At the DFT-LDA level, tetragonal CdBaAsF (space group No. 129) (-0.75% uniaxial strain along [001]) shows a hole mass (harmonic mean over directions) of 0.340 m_e, an energy relative to the unstrained cell of 0.169 meV/atom and a uniaxial stress, positive in tension of -0.336 GPa. At the r²SCAN+rVV10 level, triclinic C₈H₆BrN₃O₂ (space group No. 2) (remark: doubtful: the cell isn't fully relaxed) shows a mean electron mass of 4.43 m_e. According to DFT (PBEsol), cubic SnNiRe (space group No. 215) (at 15 GPa) has a volume of 15.3 Å³/atom. At the SCAN+rVV10 level, orthorhombic Cs₂GeClBr₃ (space group No. 71) (-2% biaxial strain in the (001) plane) shows a volume of 35.3 Å³/atom. According to PET-OMat-S (machine-learned potential), tetragonal ZrCo₂Si₂ (space group No. 139) has a volume of 13.6 Å³/atom. According to DFT (PBEsol), rhombohedral ZnCd₄S₅ (space group No. 160) has an energy of formation of -0.64 eV/atom. According to DFT (PBEsol), orthorhombic GeSiO₄ (space group No. 47) (remark: without LO-TO splitting) has a top optical phonon of 893 cm-1. At the N12 level, monoclinic Zr₄N₅ (space group No. 12) shows a density of states within about 0.2 eV of the Fermi level of 0.215 states/eV per atom. At the hybrid DFT (HSE06) level, polar orthorhombic zirconium oxide shows a longest distance from O to its first shell of neighbours of 2.268 Å. At the r²SCAN+rVV10 level, PtWSe4 (space group C2/m) shows a density of states within about 0.2 eV of the Fermi level of 0.467 states/eV per atom. According to SevenNet-l3i5 (machine-learned potential), tetragonal FeMo₄Hf₅ (space group No. 123) has a shear modulus (Hill average) of 23.85 GPa, a Young's modulus (Hill average) of 68.41 GPa, an elastic constant C11 of 230.9 GPa, an elastic constant C12 of 144.1 GPa, an elastic constant C13 of 148.6 GPa and an elastic constant C33 of 217.6 GPa. At the modified Tersoff (force field) level, open-framework elemental silicon (Si24) shows a volume of 21.9 Å³/atom. Measurements on Si (Fd-3m) find a volume of 20.02 Å³/atom (300 K, diffraction). According to hybrid DFT (HSE06), SnSeS (space group P4/mbm) has an energy of formation of -0.16 eV/atom. At the GFN1-xTB (tight binding) level, monoclinic SnPb₃Te₄ (space group No. 12) (-1% biaxial strain in the (001) plane) shows a volume of 28.5 Å³/atom. At the DFT (PBEsol) level, hexagonal Fe₃CrNb₂ (space group No. 194) (-1.2% uniaxial strain along [0001]) shows a net moment of 0.26 μB/atom. At the DFT (r2SCAN) level, tetragonal ZnCaSiGeN₄ (space group No. 82) (+1% biaxial strain in the (001) plane) shows a volume of 11.9 Å³/atom.